Simulation summary

Calculations on the (11-1) surface of TiTaO3N (space group P21/c, #14) with r2SCAN meta-GGA yield a surface energy per unit area of 1.3 J/m^2.
With r2SCAN meta-GGA, we obtain for Mn4Co8Ga3Si (space group R-3m, #166) a ΔEf of -0.3 eV per atom.
Calculations on CaRhAl4 (space group Pmma) (spin-orbit: if heavy) with r2SCAN meta-GGA yield a line resistivity at 8 nm linewidth and 300 K (square cross-section, r2SCAN with any spin-orbit coupling correction) of 24.9 μΩ·cm.
With optB86b-vdW, we obtain for anti-CdI2-type dititanium oxide a calculated electronic band gap of 0.0 eV.
Calculations on CsRbSnBrCl5 (space group Imm2, #44) with r2SCAN meta-GGA yield a ΔEf of -1.7 eV per atom.
With r2SCAN+U, we obtain for TiVO4 (space group C2/m, #12) a shear modulus G of 63 GPa and a Young's modulus of elasticity of 169 GPa.
Calculations on IrPTe (space group Pca21, #29) with Slack's formula on r2SCAN's elastic constants yield a κL (Slack, 300 K) of 22.3 W/mK.
In the lab, IrO2 (P42/mnm) shows a linear thermal expansion coefficient of 3.8 10⁻⁶/K (in the basal plane, 300 K). Calculations on iridium oxide (space group Pa-3, #205) with r2SCAN meta-GGA yield an absolute ratio of negative- to positive-Grüneisen mode contributions to thermal expansion at 300 K, calculated with r²SCAN of 0.00 %, a fully quasi-harmonic mean linear thermal expansivity at T = 300 K computed with r2SCAN of 3.9 ×10⁻⁶ K⁻¹ and a mismatch between the r2SCAN average linear thermal expansion coefficient over 300–1000 K and 11 × 10⁻⁶/K of 5.9 ×10⁻⁶ K⁻¹.
With r2SCAN meta-GGA, we obtain for the (110) surface of ZrNb13N (space group P4/mmm, #123) a surface energy per unit area of 2.2 J/m^2.
With r2SCAN meta-GGA, we obtain for Ru2InGa4Al (space group Pnnm) a ΔEf of -0.3 eV per atom.
When Na2UF6 (P3) is measured, the volume is 13.01 Å³/atom (diffraction). With r2SCAN+U, we obtain for Na2UF6 (space group P-3, #147) a volume of 13 Å³/atom.
With r2SCAN+rVV10, with independent particles, we obtain for LaRu3C (space group Pm-3m, #221) a k (film, λ = 365 nm) of 1.89 and a real part of the film's complex refractive index at 365 nm of 3.07.
With r2SCAN+rVV10, for the best-conducting or the mean polarisation, we obtain for Y3N2 (space group R-3m, #166) a photon energy at which the interband ε2 reaches 1 for the best-conducting or the mean polarization of 0.41 eV.
Calculations on Co4B6O13 (space group I-43m) with r2SCAN+U yield a density ρ of 4.02 g/cm^3 and an energy relative to competing phases of -37 meV/atom.
In the lab, Be2SiO4 (phenacite, R-3) shows a shear modulus of 98.9 GPa (single crystal, 298 K, isotropic average). Calculations on beryllium silicate (space group I-4, #82) with r2SCAN meta-GGA yield a shear modulus G of 106 GPa and a Young's modulus of elasticity of 260 GPa.
Calculations on SnGe2O6 (space group P-31m) with HSE06 hybrid DFT yield a volume of 10 Å³/atom.
With r2SCAN+rVV10, we obtain for TmIrTe (space group F-43m) a compression modulus of 127 GPa.
Calculations on delafossite LaCuO2 (temperature: 300, mass of: Cu, mass: 197.0) with Boltzmann equation in r2SCAN, with Cu's mass set to 197 yield a relative coherence contribution to the lattice thermal conductivity at 300 K (BTE, r2SCAN, one element's mass changed) of 1.16 %, a four-phonon scattering fraction for heat-carrying modes at 300 K from the Boltzmann transport equation with r2SCAN and an altered atomic mass for one element of 16.7 %, a Λ50 at 300 K (phonon BTE, r2SCAN, mass of one element changed) of 67.6 nm, a κL along a at 300 K (BTE, r2SCAN, one element's mass modified) of 8.96 W/mK, a b-direction κph at 300 K from the Peierls–Boltzmann equation at the r²SCAN level, with one element assigned a different atomic mass of 8.96 W/mK and a r²SCAN Boltzmann transport lattice thermal conductivity κ_lat along c at 300 K with an artificial mass for one element of 15.17 W/mK.
With r2SCAN meta-GGA, we obtain for the (011) surface of BaMgPt2O6 (space group Pnma, #62) (remark: may be polar) a surface energy per unit area of 1.3 J/m^2.
Calculations on Be2GeO4 (space group R-3) (temperature: 300) with r2SCAN meta-GGA yield a κph ∥ c (300 K, BTE, r2SCAN) of 42.88 W/mK and a r2SCAN-calculated κph/CLTE at T = 300 K of 11.02 MW/m.
With the Bethe-Salpeter equation for an X-ray absorption spectrum (on r2SCAN's bands), we obtain for difluorochloronium hexafluoroarsenate (space group C2/c, #15) a Cl K-edge XANES first-peak cross section (BSE) of 1.12 Mb.
With Boltzmann equation in PET-MAD, on a structure that the potential relaxed and DFT didn't, we obtain for MgZr2Ge2B2O12 (space group C2, #5) (temperature: 300) a mean LTC at 300 K (phonon Boltzmann equation, machine-learned force field) of 6.56 W/mK, a largest eigenvalue of the κl tensor at 300 K (MLIP + BTE) of 7.15 W/mK, a MLIP-BTE phonon thermal conductivity at 300 K, minimised over all directions of 6.15 W/mK, a κL anisotropy (max/min) at 300 K from the phonon BTE with an ML potential of 1.16, a κL,avg (300 K, isotopically pure, BTE, MLIP) of 6.64 W/mK and a mode-averaged relative phonon linewidth ⟨Γ/ω⟩ (MLFF + BTE, 300 K) of 1.36 %.
Calculations on YZr3S6 (space group C2/m, #12) with r2SCAN+rVV10 yield a plasma energy along the a direction of 4.65 eV, a plasma energy along the b direction of 4.48 eV, an intraband plasma frequency for c-axis polarisation of 2.63 eV and a free-carrier plasma frequency along the direction where it is highest of 4.66 eV.
Calculations on Li2SrSiTe2Se2 (space group Fmm2, #42) with HSE06 hybrid DFT yield a calculated smallest direct band-gap energy Eg,dir of 2.00 eV.